First-principles data

Task: estimate the PBE0@PBE result for SnMgO2 (#99).
Answer: calculated Eg 2.93 eV

As measured, Al3GaO6 (alloy, R-3c) has a band gap of 7.88 eV (film, XPS energy-loss onset).
Task: estimate the PBE+D3 result for Al3GaO6 (#146) (+2.25% shear, axes [1-100] and [11-20]).
Answer: calculated Eg 4.51 eV

Q: What does DFT (LDA) give for CuBa2Cl4I2 (#139)?
A: The calculated Eg is 0.00 eV.

Q: What does PBE0@PBE give for HfSnO4 (Cmmm) (+1% uniaxial strain along [001], other dimensions held)?
A: The calculated Eg is 4.54 eV.

Task: estimate the DFT-r2SCAN result for NbMo2CN2 (P-6m2) (+1% biaxial strain in the (11-20) plane).
Answer: calculated Eg 0.00 eV

Task: estimate the HSE06@PBE result for SrAs2O6 (#162) (same cell size and shape as CaAs2O6).
Answer: calculated Eg 5.32 eV

Q: What does PBE0@PBE give for NbTa3N4 (#5) (+1.12% shear, axes [010] and [100])?
A: The calculated Eg is 1.55 eV.

Task: estimate the DFT-r2SCAN result for NiMgKO6I (#149) (biaxial ε∥ = +2.4%, (0001) plane).
Answer: calculated Eg 2.41 eV

Q: What does DFT-r2SCAN give for GeSi7C8 (#160) (biaxial ε∥ = +1.6%, (0001) plane)?
A: The calculated Eg is 1.81 eV.

Task: estimate the HSE06@PBE result for Tl2LiInCl6 (P-3m1).
Answer: calculated Eg 4.85 eV

Task: estimate the revPBE result for TaSTe (R3m).
Answer: calculated Eg 0.00 eV

Task: estimate the DFT-r2SCAN result for Ge2BiSbTe5 (#8) (biaxial ε∥ = -2.25%, (001) plane).
Answer: calculated Eg 0.29 eV